DFT results

[PBE] TaWGe2Si2, (100) film, about 8 Å thick, orientation given in the ordered crystal's axes, with platinum in place of the outermost germanium: work function Φ = 4.78 eV
[PET-OMAD-S (machine-learned potential)] hexagonal KNa4Ba (#187), neutral Na antisite on the K site, 36-atom host supercell, chemical potentials taken from the elemental phases: defect formation energy = 0.09 eV
[LDA] hexagonal SnGe (#186), Sb replacing Ge, 5.56% Sb-doped: calculated energy separation between the highest filled and lowest empty states = 0.000 eV
[r2SCAN+rVV10] 4H-CdI2 (P63mc), sheet, 3 layers: ionization potential (IP) = 6.58 eV
[SevenNet-l3i5 (machine-learned potential)] tetragonal KLaHf2O6 (#121): atomic volume = 13.8 Å^3/atom
[PBEsol] trigonal Zr3CN2 (#164): atomic volume = 12.1 Å^3/atom
[RPBE+D3] orthorhombic GaAlN2 (#31): calculated largest spacing between adjacent energy levels near the Fermi level = 2.979 eV, calculated energy separation between the highest filled and lowest empty states = 2.979 eV
[r²SCAN] monoclinic CsGeBr2Cl (010) (#8), 16.0 Å slab: electron affinity χ = 3.16 eV
[WC] cubic Hf3TiN4 (#221): D(E) averaged from about 0.4 eV below to about 0.4 eV above E_F = 0.357 states/eV per atom
[LDA] monoclinic HfSeS (#8), sheet, 1 ML: ionization potential (IP) = 6.10 eV
[PBEsol] trigonal MgCd2ZnS4 (11-20) (#156), 4.0 Å slab: surface energy γ = 0.38 J/m^2
[HSE06] Al3BiAsSb (P3m1), (11-20) surface, 6.4 Å film: calculated band gap E_g = 0.64 eV
[PBEsol] SrCuO2 (Cmcm), (001) surface, 3.9 Å film: surface energy γ = 0.92 J/m^2
[RPBE] Ti4ZnSiC2 (P-6m2), neutral Ti vacancy (site 1 of 2), 32-atom cell: D(E) averaged from about 0.4 eV below to about 0.4 eV above E_F = 0.564 states/eV per atom
[PBE+D3(BJ)] monoclinic TiVP2S6 (#5), sheet, 2-layer slab (remark: doubtful): work function Φ = 4.26 eV
[HSE06] GaAl3N4 (P3m1), neutral Al vacancy (site 2 of 3), 32-atom cell: calculated largest spacing between adjacent energy levels near the Fermi level = 1.407 eV, calculated energy separation between the highest filled and lowest empty states = 0.999 eV, net magnetic moment of the simulation cell (spin only) = 3 μB, maximum site-projected spin moment = 0.546 μB [experiment: Al0.75Ga0.25N (alloy, wurtzite, P63mc): band gap = 5.25 eV (film, 300 K, deep-UV photoluminescence)]
[HSE06+D3(BJ)-ATM] rhombohedral GaIn3As4 (11-20) (#160), 4.3 Å slab: ionization potential (IP) = 5.56 eV
[GLLB-SC] orthorhombic Zn2Cd2Se2STe (#25): conduction-band effective mass = 0.11 mₑ
[LDA] Si: atomic volume = 19.8 Å^3/atom [experiment: volume = 20.02 Å³/atom (300 K, diffraction)]
[r²SCAN] monoclinic Sc4AlN5 (100) (#12), 18.0 Å slab (remark: doubtful: it includes the strain energy of another functional's geometry): surface energy γ = 3.80 J/m^2
[PBE] cubic Ge3N4 (#220), Al replacing Ge, 1 of 12 replaced: lattice parameter a = 6.903 Å, average of the 4 shortest interatomic distances from the doping site = 1.879 Å, ΔV/V (per-atom volumes) = 0.253 %
[PBEsol] InAl2P3 (Imm2), neutral Al vacancy, 30-atom cell: mean radial displacement of the defect's first coordination shell (positive outward) = -0.179 Å, greatest distance moved by any host atom = 0.257 Å
[PBEsol] fluorite-type PtAl2 (311) (#225), 10.7 Å slab: D(E) averaged from about 0.2 eV below to about 0.2 eV above E_F = 0.468 states/eV per atom
[PBE] rhombohedral CSi3 (11-20) (#160), 8.5 Å slab: D(E) averaged from about 0.2 eV below to about 0.2 eV above E_F = 0.285 states/eV per atom